{"compound": "AuInTe2", "space_group": "P-1", "method": "r²SCAN+rVV10", "computed direct gap Eg,dir with spin-orbit coupling included [eV]": 0.84}
{"compound": "Sn3(P2O7)2", "space_group": "P-1", "method": "r²SCAN+rVV10", "computed direct gap Eg,dir with spin-orbit coupling included [eV]": 3.97}
{"compound": "Na2SnSe3", "space_group": "P21/c", "method": "r²SCAN+rVV10", "computed direct gap Eg,dir with spin-orbit coupling included [eV]": 1.75}
{"compound": "AlSb2Se2Cl4", "space_group": "P-1", "method": "r²SCAN+rVV10", "computed direct gap Eg,dir with spin-orbit coupling included [eV]": 1.32}
{"compound": "KTlGeTe3", "space_group": "P-1", "method": "r²SCAN+rVV10", "computed direct gap Eg,dir with spin-orbit coupling included [eV]": 0.59}
{"compound": "PbHgCdF6", "space_group": "P-31c", "method": "DFT-r2SCAN", "computed direct gap Eg,dir with spin-orbit coupling included [eV]": 3.33}
{"compound": "PtS2", "space_group": "Pbca", "method": "r²SCAN+rVV10", "computed direct gap Eg,dir with spin-orbit coupling included [eV]": 1.32}
{"compound": "Ba2PtTiO6", "space_group": "Fm-3m", "method": "DFT-r2SCAN", "computed direct gap Eg,dir with spin-orbit coupling included [eV]": 1.21}
{"compound": "Ba2SrTeO6", "space_group": "Fm-3m", "method": "DFT-r2SCAN", "computed direct gap Eg,dir with spin-orbit coupling included [eV]": 4.30}
{"compound": "Th(SeO3)(SeO4)", "space_group": "P21/c", "method": "DFT-r2SCAN", "computed direct gap Eg,dir with spin-orbit coupling included [eV]": 4.79}
{"compound": "K2AcReO6", "space_group": "Fm-3m", "method": "DFT-r2SCAN", "computed direct gap Eg,dir with spin-orbit coupling included [eV]": 2.09}
{"compound": "KSnCl3", "space_group": "Pnma", "method": "r²SCAN+rVV10", "computed direct gap Eg,dir with spin-orbit coupling included [eV]": 3.48}
{"compound": "Sr4HgI8", "space_group": "Cm", "method": "r²SCAN+rVV10", "computed direct gap Eg,dir with spin-orbit coupling included [eV]": 3.96}
{"compound": "SrCaAuAs", "space_group": "F-43m", "method": "r²SCAN+rVV10", "computed direct gap Eg,dir with spin-orbit coupling included [eV]": 0.51}
{"compound": "CsRbSiTeSe2", "space_group": "C2/m", "method": "r²SCAN+rVV10", "computed direct gap Eg,dir with spin-orbit coupling included [eV]": 2.04}
{"compound": "Tl2WCl8", "space_group": "C2/m", "method": "r²SCAN+rVV10", "computed direct gap Eg,dir with spin-orbit coupling included [eV]": 0.07}
{"compound": "C20H26Cl6N6O4Pu", "space_group": "P-1", "method": "r²SCAN+rVV10", "computed direct gap Eg,dir with spin-orbit coupling included [eV]": 0.30}
{"compound": "NaLiPb2Br6", "space_group": "R3", "method": "r²SCAN+rVV10", "computed direct gap Eg,dir with spin-orbit coupling included [eV]": 2.69}
{"compound": "SrLa2Te4", "space_group": "I-42d", "method": "r²SCAN+rVV10", "computed direct gap Eg,dir with spin-orbit coupling included [eV]": 1.36}
{"compound": "Tl2ZnSnTe4", "space_group": "I-42m", "method": "r²SCAN+rVV10", "computed direct gap Eg,dir with spin-orbit coupling included [eV]": 0.53}
{"compound": "HgCd2F6", "space_group": "P42/mnm", "method": "DFT-r2SCAN", "computed direct gap Eg,dir with spin-orbit coupling included [eV]": 2.30}
{"compound": "BiSeI", "space_group": "P21/m", "method": "r²SCAN+rVV10", "computed direct gap Eg,dir with spin-orbit coupling included [eV]": 0.92, "observed": "BiSeI (Pnma): smallest direct gap 1.39 eV (film, room-temperature photoluminescence peak)"}
{"compound": "K2UO2Se2", "space_group": "C2/m", "method": "DFT-r2SCAN", "computed direct gap Eg,dir with spin-orbit coupling included [eV]": 1.09}
{"compound": "K2NaCaI5", "space_group": "Cmc21", "method": "r²SCAN+rVV10", "computed direct gap Eg,dir with spin-orbit coupling included [eV]": 3.94}